DFT results

We ran DFT (PBEsol) on Zr3Ti3Al2Si (P-62m) (keeping the Zr3Ti3Sn2Si lattice) and found that its 300 K lattice-scattering resistivity in the basal plane is 146.4 μΩ·cm, its phonon-limited resistivity along the c axis at 300 K is 57.19 μΩ·cm, its e-ph coupling constant is 0.559 and its electronic MFP λe (T = 300 K) is 1.757 nm.
When MgGa2 (P-62m) is calculated with DFT (PBEsol), the 300 K lattice-scattering resistivity in the basal plane is 16.96 μΩ·cm, the phonon-limited resistivity along the c axis at 300 K is 14.45 μΩ·cm, the e-ph coupling constant is 1.253 and the electronic MFP λe (T = 300 K) is 4.748 nm.
We ran DFT (PBEsol) on MgAg3 (P63/mmc) and found that its 300 K lattice-scattering resistivity in the basal plane is 3.623 μΩ·cm, its phonon-limited resistivity along the c axis at 300 K is 2.675 μΩ·cm, its e-ph coupling constant is 0.175 and its electronic MFP λe (T = 300 K) is 32.19 nm.
When ScPd2Ga (P63/mmc) is calculated with DFT (r2SCAN), the 300 K lattice-scattering resistivity in the basal plane is 19.56 μΩ·cm, the phonon-limited resistivity along the c axis at 300 K is 40.24 μΩ·cm, the e-ph coupling constant is 0.515 and the electronic MFP λe (T = 300 K) is 4.921 nm.
We ran DFT (PBEsol) on tricopper germanide (P4/mmm) (keeping the Pd3Ge lattice) and found that its 300 K lattice-scattering resistivity in the basal plane is 16.56 μΩ·cm, its phonon-limited resistivity along the c axis at 300 K is 16.86 μΩ·cm, its e-ph coupling constant is 0.787 and its electronic MFP λe (T = 300 K) is 4.951 nm.
When V2Ru3In (P4/mmm) is calculated with DFT (r2SCAN), the 300 K lattice-scattering resistivity in the basal plane is 81.54 μΩ·cm, the phonon-limited resistivity along the c axis at 300 K is 399.8 μΩ·cm, the e-ph coupling constant is 1.272 and the electronic MFP λe (T = 300 K) is 1.902 nm.
When Pt3Rh (P63/mmc) is calculated with DFT (PBEsol), the 300 K lattice-scattering resistivity in the basal plane is 22.44 μΩ·cm, the phonon-limited resistivity along the c axis at 300 K is 24.31 μΩ·cm, the e-ph coupling constant is 0.849 and the electronic MFP λe (T = 300 K) is 2.394 nm.
We ran DFT (PBEsol) on TaReSi (P-62m) and found that its 300 K lattice-scattering resistivity in the basal plane is 251.3 μΩ·cm, its phonon-limited resistivity along the c axis at 300 K is 91.85 μΩ·cm, its e-ph coupling constant is 1.693 and its electronic MFP λe (T = 300 K) is 1.502 nm. As measured, TaReSi (orthorhombic TiFeSi type, Ima2) has an electron–phonon coupling constant of 0.63 (ceramic, by McMillan's formula, specific heat and Tc).
We ran DFT (r2SCAN) on Nb5TiCN5 (P3m1) and found that its 300 K lattice-scattering resistivity in the basal plane is 24.75 μΩ·cm, its phonon-limited resistivity along the c axis at 300 K is 225.5 μΩ·cm, its e-ph coupling constant is 0.420 and its electronic MFP λe (T = 300 K) is 6.726 nm.
When ordered MoAs0.4P0.6 (P-6m2) (keeping the Ta5As2P3 lattice) is calculated with DFT (r2SCAN), the 300 K lattice-scattering resistivity in the basal plane is 21.51 μΩ·cm, the phonon-limited resistivity along the c axis at 300 K is 16.91 μΩ·cm, the e-ph coupling constant is 0.342 and the electronic MFP λe (T = 300 K) is 6.515 nm.
We ran DFT (r2SCAN) on LaY4Cd (P4/mmm) (remark: doubtful) and found that its 300 K lattice-scattering resistivity in the basal plane is 118.3 μΩ·cm, its phonon-limited resistivity along the c axis at 300 K is 228.3 μΩ·cm, its e-ph coupling constant is 0.939 and its electronic MFP λe (T = 300 K) is 1.494 nm.
We ran DFT (r2SCAN) on TiAuAl2 (P4/mmm) and found that its 300 K lattice-scattering resistivity in the basal plane is 13.67 μΩ·cm, its phonon-limited resistivity along the c axis at 300 K is 11.23 μΩ·cm, its e-ph coupling constant is 0.246 and its electronic MFP λe (T = 300 K) is 11.00 nm.